Computed values

Mg2CdZnS4 in P3m1; PBE0@PBE; calculated lowest direct bandgap: 3.764 eV
CdSnCl4 in C2/m; WC; calculated lowest direct bandgap: 3.101 eV
ordered Si0.5Ge0.5 in R-3m, -1% biaxial strain in the (0001) plane; GLLB-SC; calculated lowest direct bandgap: 1.420 eV
Ba4Ti2PtO10 in Cmce, +3% uniaxial strain along [010], other dimensions held; PBE; calculated lowest direct bandgap: 1.971 eV
Ga2AlN3 in P3m1; PBE; calculated lowest direct bandgap: 2.174 eV [experiment: Ga2AlN3 (alloy, P63mc): band gap 4.09 eV (film, photoluminescence peak)]
PbMgSe2 in R-3m; HSE06; calculated lowest direct bandgap: 1.494 eV
Sc3Al5N8 in Cm; PBEsol; calculated lowest direct bandgap: 3.365 eV
CaZnC2O6 in R-3; HSE06@PBE; calculated lowest direct bandgap: 7.138 eV
AgAuRe2O8 in I-4; PBE; calculated lowest direct bandgap: 1.178 eV
GeSiO4 in Cmmm, +1.5% uniaxial strain along [100], other dimensions held; WC; calculated lowest direct bandgap: 2.497 eV
ordered Ge0.375Si0.625 in Amm2, +1.5% biaxial strain in the (001) plane; PBEsol0; calculated lowest direct bandgap: 1.533 eV
ceria (CeO2) in Fm-3m, -2% biaxial strain in the (111) plane; r2SCAN0; calculated lowest direct bandgap: 4.871 eV [experiment: unstrained CeO2 (cubic fluorite, Fm-3m): smallest direct gap 3.27 eV (powder, UV-vis absorption)]
Sn3Ge5S3Se5, sheet; optB88-vdW; calculated lowest direct bandgap: 1.264 eV
WMoS4 in P-3m1, +1% biaxial strain in the (0001) plane, other dimensions held; PBE+D3(BJ); calculated lowest direct bandgap: 1.415 eV [experiment: unstrained WMoS4 (alloy, P63/mmc): smallest direct gap 1.92 eV (80 K, reflectance)]
cubic perovskite KNbO3; mBJ; calculated lowest direct bandgap: 3.057 eV
Sc2InHf2N5 in R-3m; PBE; calculated lowest direct bandgap: 0.918 eV
HfGeTi2O8 in P2, +2.4% biaxial strain in the (001) plane; PBEsol; calculated lowest direct bandgap: 2.611 eV
Sr3ZrTi2O9 in P-3m1, +1.5% shear strain between [11-20] and [0001]; HSE06; calculated lowest direct bandgap: 3.972 eV
rhombohedral LaAlO3 in R-3c; HSEsol; calculated lowest direct bandgap: 5.526 eV [experiment: band gap 5.5 eV (rhombohedral perovskite, single crystal, 300 K, VUV optical absorption)]
defect chalcopyrite HgAl2Te4; r2SCAN; calculated lowest direct bandgap: 1.528 eV
CuAu-ordered Ga2PAs in P-4m2, -0.5% biaxial strain in the (001) plane; GW (G0W0@PBE); calculated lowest direct bandgap: 1.342 eV [experiment: GaP0.5As0.5 (alloy, F-43m): smallest direct gap 2.04 eV (polycrystal, 1e+17 carriers per cm³, 300 K, electroreflectance)]
HfSiO4 in R-3m; PBEsol; calculated lowest direct bandgap: 1.680 eV
carobbiite (KF), at 2.5 GPa; HSE06@PBE; calculated lowest direct bandgap: 8.687 eV [experiment: KF (rock-salt, Fm-3m) at ambient pressure: band gap 11.0 eV (approximate)]
Cs2PbSnBr6 in P4/mmm, -1.2% biaxial strain in the (110) plane; PBE0; calculated lowest direct bandgap: 2.359 eV